Relaxed structures from a DFT study of 3C-SiC (F-43m) with Se on 6.25% of the C sites (3.0×10²¹ cm⁻³); periodic array of neutral dopants, at the undoped r2SCAN lattice

They can include metastable forms, forms that only their symmetry keeps from distorting, and reference structures, such as a clean host or a free molecule. Many lattices were held, and may come from another functional.

A doped cell (Si16C15Se), relaxed in r2SCAN on the undoped crystal's lattice:
{"group": "I-43m", "cell": {"a": 8.713}, "sites": [["C", "6b", 0, 0, 0.5], ["C", "24g", 0.0007, 0.2537, 0.2537], ["Se", "2a", 0, 0, 0], ["Si", "8c", 0.1502, 0.1502, 0.8498], ["Si", "24g", 0.123, 0.123, 0.3751]]}
